rhombohedral La6MoO12 in #148, -0.75% biaxial strain in the (10-10) plane / HSEsol / calculated band gap 3.67 eV
monoclinic Ca2FeCo3Si2P2 in #5 / mTASK / calculated band gap 0.00 eV
monoclinic Mg2ZrSO3 in #8 / M05 / calculated band gap 4.13 eV
orthorhombic CoPtB2 in #38 / hybrid DFT (HSE06) / calculated band gap 0.00 eV
trigonal HgMgS2 in #156 / GW (G0W0 from PBE) / calculated band gap 1.54 eV
tetragonal SnSi3 in #115, at 1 GPa / HSE12 / calculated band gap 0.92 eV
rhombohedral Ba2Ni in #166 / DFT (PBEsol) / calculated band gap 0.00 eV
tetragonal SnGeO4 in #119, -0.8% biaxial strain in the (001) plane / r²SCANh / calculated band gap 2.95 eV
NaLaAuBi in F-43m / DFT (PBEsol) / calculated band gap 0.15 eV
MgTe in F-43m, +1.2% uniaxial strain along [110] / hybrid DFT (HSE06) / calculated band gap 3.22 eV [experiment: unstrained MgTe (F-43m): band gap = 3.6 eV]
AlB2-type scandium diboride, +0.8% biaxial strain in the (0001) plane / HSE12s / calculated band gap 0.00 eV [experiment: unstrained ScB2 (P6/mmm): band gap = 0 eV (a metal, no gap)]
tetragonal magnesium boronitride (Mg3BN3) in #123, +1% uniaxial strain along [001] / r²SCANh / calculated band gap 1.38 eV
orthorhombic Ni5Al in #65, -3% uniaxial strain along [001] / DFT (LDA) / calculated band gap 0.00 eV
orthorhombic AuBiOTe in #67, at 1.5 GPa / hybrid DFT (HSE06) / calculated band gap 0.50 eV
orthorhombic MgSc2O4 in #63 / DFT (PBEsol) / calculated band gap 2.89 eV
LaSe2 in Immm / DFT (r2SCAN) / calculated band gap 1.35 eV [experiment: LaSe2 (P21/c): band gap = 1.06 eV (film, optical transmission)]
orthorhombic TbSBr in #59 / rVV10 (remark: not the ground state) / calculated band gap 0.00 eV
monoclinic Bi2S2Te in #12 / r²SCAN0+SOC / calculated band gap 1.29 eV
Ba2Sr2InGa3Al4 in I4mm, +3% shear strain between [110] and [001] / DFT (PBEsol) / calculated band gap 0.00 eV
orthorhombic TiGeO4 in #26 / GW (G0W0 from r²SCAN) / calculated band gap 5.18 eV
tetragonal ZnNi2In in #123 / hybrid DFT (HSE06) / calculated band gap 0.00 eV
VRuAgZn in F-43m / HSEsol / calculated band gap 0.00 eV
tetragonal NaCuAsO4 in #82 / hybrid DFT (HSE06) / calculated band gap 3.87 eV
monoclinic Cd2Br3Cl3 in #5 / hybrid DFT (HSE06) / calculated band gap 3.91 eV